DFT results

SnWO4 in Pnna; r²SCAN; calculated band gap 1.49 eV; vs experimental value: band gap = 1.7 eV (α, orthorhombic)
CsHg(NO3)Cl2 in P63/mmc; HSE06; calculated band gap 5.01 eV; vs experimental value: band gap = 3.1 eV
Sc2MoO6 in P42/mnm; DD-r2SCANH with spin-orbit coupling; calculated band gap 3.46 eV
ZrCoSiH in P4/nmm; HSE06; calculated band gap 0.00 eV
WO2F2 in Pmc21; HSE06; calculated band gap 3.83 eV
TaCo3Ga2 in P-3m1; r²SCAN; calculated band gap 0.00 eV
Bi2SiS4 in R-3m; HSE06+D3; calculated band gap 0.75 eV
Ge2Te3 in P-31c; HSE06; calculated band gap 1.45 eV
Ga3AsTe2Se in Cm; r2SCAN+rVV10; calculated band gap 0.90 eV
ZrNbO4F in P2221; HSE06; calculated band gap 4.70 eV
Hg4TeS3 in Pmn21; HSE06; calculated band gap 0.28 eV
K3Cu2Br6 in I4/mmm; r²SCAN; calculated band gap 0.00 eV
Sr2LaSbO6 in P21/c; HSE06; calculated band gap 5.59 eV
Ba2Hf7O16 in R-3; r2SCAN0; calculated band gap 6.79 eV
NH4(HF)3F in R3c; HSE06; calculated band gap 9.83 eV
CaMg12Cd3Te16 in I-43m; HSEsol; calculated band gap 2.89 eV